First-principles data

In experiments on SnSe (orthorhombic (GeS-type, Pnma)), the ionisation energy is 4.92 eV ((100) face, XPS secondary cut-off).
Q: What does LAK give for a sheet of alpha-SnSe (space group Pnma) (2 layers)?
A: The ionization potential is 4.42 eV.

Q: What does DFT-PBEsol give for the (010) surface of HfZr4N5 (space group Immm) (9.1 Å film)?
A: The work function is 2.19 eV.

Task: estimate the DFT-PBEsol result for a V_C⁰ center in lithium-intercalated graphite (LiC₆) (under -3% of biaxial strain in the (0001) plane, 42-atom cell).
Answer: mean outward shift of the defect site's first shell of neighbours 0.021 Å and largest shift of a host atom 1.274 Å

Task: estimate the EAM (force field) result for the (001) surface of FeCo5 (space group P2/m) (18.1 Å film).
Answer: surface energy 1.96 J/m²

Task: estimate the DFT-PBE result for ZnCo (space group P6/mmm).
Answer: density of states within about 0.2 eV of the Fermi level 0.674 states/eV per atom, spin polarisation near the Fermi level -44.84 % and largest spin moment on one atom 1.438 μB

Task: estimate the DFT-PBEsol result for a V_Ba⁰ center in TiSrBaO₄ (space group I4mm) (35-atom cell).
Answer: mean outward shift of the defect site's first shell of neighbours 0.089 Å and largest shift of a host atom 0.139 Å

Task: estimate the MEAM (force field) result for L12 PdCo₃.
Answer: volume 12.3 Å³ per atom

Q: What does DFT-PBE give for Mg₂SSe(112̄0) surface (space group R3̄m) (9.4 Å film)?
A: The ionization potential is 4.86 eV.